Simulation summary

MoRhNi in No. 194, fixed TaRhNi cell by DFT-r2SCAN -> net moment 0.4 μB/atom
Ti4MoWAl6 in No. 12 by DFT-r2SCAN -> density of states within about 0.4 eV of the Fermi level 0.584 states/eV per atom, highest zone-centre vibration of the computed cell 363.6 cm⁻¹, energy of mixing from Ti2MoAl3 and Ti2WAl3 in the Cmmm structure 0.515 meV/atom
InBiO2 in No. 194, (11-20) in-plane biaxial strain of -3.6% by r2SCAN+SOC -> density of states within about 0.2 eV of the Fermi level 0.155 states/eV per atom, mean in-plane stress, positive in tension -8.915 GPa
SrMgZn3 in No. 119 by DFT-PBEsol -> phonon-limited resistivity at 300 K 13 μΩ cm
Tl2TeCl2Br4 in I4/m by DFT (LDA) -> volume 29 Å³/atom
SrCaSn2O6 in No. 26 by DFT-r2SCAN -> calculated band gap 2.9 eV
silver indium selenide in No. 31 by DFT-HSE06 -> volume 29 Å³/atom; vs measured: AgInSe2 (I-42d): volume = 27.00 Å³/atom (diffraction)
Cs2RbTlCl4 in No. 139, uniaxially strained by +1% along [001] by DFT-HSE06 -> lattice constant a 6.823 Å, lattice constant c 13.79 Å, density 3.607 g/cm³, mean distance to the nearest neighbour 3.390 Å, shortest distance from Tl to its first shell of neighbours 3.354 Å, longest distance from Tl to its first shell of neighbours 3.411 Å
TaAlSeCl4 in C2, on the lattice of TaGaSeCl4 by DD-r2SCANH -> calculated band gap 1.8 eV
ScAlPAs in No. 8 by DFT-HSE06 -> calculated band gap 2.0 eV
GaAsSiTe in No. 156 by evGW@r2SCAN -> calculated band gap 1.0 eV
magnesium boron nitride in No. 123, +2.4% uniaxial deformation along [001], cell otherwise fixed by DFT-PBEsol -> energy relative to the unstrained cell 4.823 meV/atom, uniaxial stress, positive in tension 6.094 GPa
BaGeSb in P-6m2, on the lattice of BaGeAs by r2SCAN-L -> density of states within about 0.2 eV of the Fermi level 0.489 states/eV per atom
HfAg5 in P4/mmm by DFT-HSE06 -> lowest optical phonon at the zone centre (negative if imaginary) 50.20 cm⁻¹
LaAlWO6 in P312 by DFT-r2SCAN -> lowest optical phonon at the zone centre (negative if imaginary) 102.0 cm⁻¹, mean electronic relative permittivity 4.142, long-wavelength refractive index (mean over directions) 2.035
zinc selenide in No. 160, fixed ZnS cell by DFT-r2SCAN -> lowest optical phonon at the zone centre (negative if imaginary) 30.85 cm⁻¹, mean electronic relative permittivity 6.289, long-wavelength refractive index (mean over directions) 2.508, birefringence (extraordinary less ordinary index) 0.021; vs measured: unstrained ZnSe (F-43m): electronic permittivity = 5.7, refractive index = 2.4 (mean value)
GeSn2S5Se in No. 156 by rVV10 -> volume 23 Å³/atom
LaRhAsF in No. 129 by DFT-HSE06 -> energy of formation -2.2 eV/atom
CoAuSn2 in No. 164 by DFT (LDA) -> calculated band gap 0.0 eV
FrCs4HBr4 in No. 87, +3% uniaxial deformation along [100], cell otherwise fixed by PET-MAD-S 1.6 (machine-learned potential) -> energy relative to the unstrained cell 2.724 meV/atom, uniaxial stress, positive in tension 0.571 GPa
FeCu2Al4 in No. 139 by DFT-PBEsol -> energy of formation -0.3 eV/atom
Ga7As5Sb2 in No. 119 by DFT-PBEsol -> shear modulus (Hill average) 37.99 GPa, Young's modulus (Hill average) 94.81 GPa, elastic constant C11 119.5 GPa, elastic constant C12 23.96 GPa, elastic constant C13 44.70 GPa, elastic constant C33 97.79 GPa
InGa4P5 in R3m by DFT-r2SCAN (remark: without LO-TO splitting) -> top optical phonon 389 cm-1
Sr2Ag3Al in Cm by N12 -> volume 25 Å³/atom